DFT results

| compound | space group | system | measured | method | result |
|---|---|---|---|---|---|
| hcp lithium | - | - | - | GGA-PBE | electronic DOS in a window of about ±0.4 eV centered on the Fermi energy 0.467 states/eV per atom |
| Sn4Se3S5 | Cm | - | - | r2SCAN+rVV10 | heat of formation -0.53 eV per atom |
| B2NP | P-4m2 | - | - | r²SCAN | effective mass of electrons 0.31 m_e |
| fluorite-type platinum dialuminide | - | - | volume = 17.20 Å³/atom (diffraction) | PW91 | cell volume per atom 17.6 Å³/atom |
| HfZrS$_4$ | P2/m | +1% biaxial strain in the (100) plane | - | PBE+D3(BJ) | calculated band gap 0.77 eV |
| HfTiNb$_2$N$_4$ | P2/m | +0.75% biaxial strain in the (001) plane | - | GGA-PBEsol | electronic DOS in a window of about ±0.2 eV centered on the Fermi energy 0.401 states/eV per atom; total energy per atom referenced to zero strain 1.699 meV/atom; mean in-plane stress (negative in compression) 3.593 GPa |
| CuInCr$_2$Se$_6$ | R3 | - | - | GGA-PBEsol | electronic DOS in a window of about ±0.2 eV centered on the Fermi energy 0.398 states/eV per atom; electron spin polarization in an energy window around E$_F$ 55.05 %; maximum local spin moment 2.423 μ_B |
| Ba$_3$PbS$_4$ | Pm$\bar{3}$m | - | - | GGA-PBEsol | elastic modulus C$_{44}$ 16.83 GPa; Poisson's ratio (Voigt–Reuss–Hill average) 0.273; v$_L$ (polycrystal) 4.043 km/s; isotropic aggregate V$_S$ 2.258 km/s; θ$_D$ from the mean sound velocity 239.5 K |